compound & symmetry & case & method & remark & highest Γ-point phonon frequency [cm^-1] & experiment \\
\hline
Hg2SnF6 & P-31m & - & r2SCAN & without LO-TO splitting & 328 & - \\
LiBeAs & P4/nmm & - & PBE & without LO-TO splitting & 554 & - \\
InAlAsSb & Pmm2 & under biaxial strain of +1.2% in the (001) plane & PBE & without LO-TO splitting & 310 & - \\
MgO & - & - & PBEsol+D3(BJ) & without LO-TO splitting & 413 & highest zone-centre phonon = 396.5 cm⁻¹ (rocksalt, single crystal, 295 K, infrared reflectance) \\
CuGa5Se8 & F-43m & - & PBEsol & without LO-TO splitting & 246 & - \\
SrPbTi2O6 & Pmm2 & under biaxial strain of +0.8% in the (100) plane & PBEsol & without LO-TO splitting & 694 & - \\
rhombohedral GeTe & - & - & rev-vdW-DF2 & without LO-TO splitting & 133 & highest zone-centre phonon = 122 cm⁻¹ (rhombohedral, A1 mode, Raman) \\
MnFeCo2 & P2/m & - & PBEsol & without LO-TO splitting & 314 & - \\
PdCo3Ge4 & Pm & - & PET-OMat-S (machine-learned potential) & without LO-TO splitting & 292 & - \\
MoSSe & P-3m1 & -4.5% biaxial strain in the (0001) plane & rev-vdW-DF2 & without LO-TO splitting & 445 & MoSSe (P3m1): highest zone-centre phonon = 442 cm⁻¹ (film, 1 layer, 10 K, Raman) \\
Hg2MgSTe2 & Imm2 & uniaxial [100] strain of +2% & MACE-MPA-0 (machine-learned potential) & without LO-TO splitting & 258 & - \\
MgS & P63mc & under biaxial strain of -2.25% in the (11-20) plane & PBEsol & without LO-TO splitting & 397 & unstrained MgS (Fm-3m): highest zone-centre phonon = 240 cm⁻¹ (infrared spectroscopy) \\
BaSrZrPbO6 & F-43m & - & PBEsol & without LO-TO splitting & 772 & - \\
CuCa2GaSe4 & I-42m & - & PET-OMat-S (machine-learned potential) & without LO-TO splitting & 230 & - \\
CSi9 & I-4 & - & PET-OMat-S (machine-learned potential) & without LO-TO splitting & 673 & - \\
YInAl2N4 & C2/m & - & PET-OMAD-S (machine-learned potential) & without LO-TO splitting & 644 & - \\